HSE06 gives D022 TaPd$_{3}$ in I4/mmm, No. 139 a cell volume per atom of 15.1 Å³/atom. When it is measured, the volume is 15.01 Å³/atom (diffraction).
PBEsol gives ScAu$_{4}$In in Cmmm, No. 65 a cell volume per atom of 18.0 Å³/atom.
r2SCAN gives WSi$_{2}$C$_{3}$ in Imm2, No. 44 (ε_[001] = +0.75%, uniaxial) a cell volume per atom of 11.2 Å³/atom.
MS0 gives SrTaNO$_{2}$ in P4mm, No. 99 a cell volume per atom of 13.7 Å³/atom.
PBEsol gives LiSrP in P-6m2, No. 187 (-2.4% isotropic strain within the (11-20) plane) a cell volume per atom of 21.0 Å³/atom.
LDA gives Ti$_{6}$O in P-31m, No. 162 (ε_[0001] = +3.6%, uniaxial) a cell volume per atom of 14.6 Å³/atom. Experiment gives unstrained Ti6O (P-31m) a volume of 15.43 Å³/atom (diffraction).
PET-OMat-S (machine-learned potential) gives L12 PtNi$_{3}$ in Pm-3m, No. 221 (+1% isotropic strain within the (110) plane) a cell volume per atom of 12.3 Å³/atom.
BEEF-vdW predicts that In$_{5}$NAs$_{3}$Sb in R3m, No. 160 (P = 1 GPa) has a cell volume per atom of 28.1 Å³/atom.
optPBE-vdW predicts that W$_{2}$Mo$_{4}$RuIr in Pmmm, No. 47 has a cell volume per atom of 15.7 Å³/atom.
PET-OMat-S (machine-learned potential) predicts that Zr3VC2N2 in R-3m (remark: not the ground state) has a cell volume per atom of 11.8 Å³/atom.
TM gives Ac2PH2Br in P-3m1 a cell volume per atom of 21.8 Å³/atom.
PET-OMAD-S (machine-learned potential) predicts that ordered Mg$_{0.5}$Cd$_{0.5}$O in R-3m, No. 166 (+0.8% isotropic strain within the (0001) plane) has a cell volume per atom of 11.3 Å³/atom.
r2SCAN gives Zr2N in P-3m1 a cell volume per atom of 16.4 Å³/atom.
r2SCAN gives HfMoSn in I4/mmm, No. 139 a cell volume per atom of 20.3 Å³/atom.
MS-PBEl gives SrIr2Ge2 in Fmmm a cell volume per atom of 19.1 Å³/atom.
PBEsol predicts that Ga$_{2}$STe$_{2}$ in Cm, No. 8 has a cell volume per atom of 28.0 Å³/atom.